formula	space group	functional	atomic volume [A^3/atom]	experiment
bilayer nickelate La-326	-	HSE06	13.7	volume = 13.83 Å³/atom (298 K, diffraction)
CoNi3Pt4	#139	EAM (force field)	12.7	-
TlPbBr3	#140	HSE06	38.8	-
Al4N2AsSb	#156	LDA	15.7	-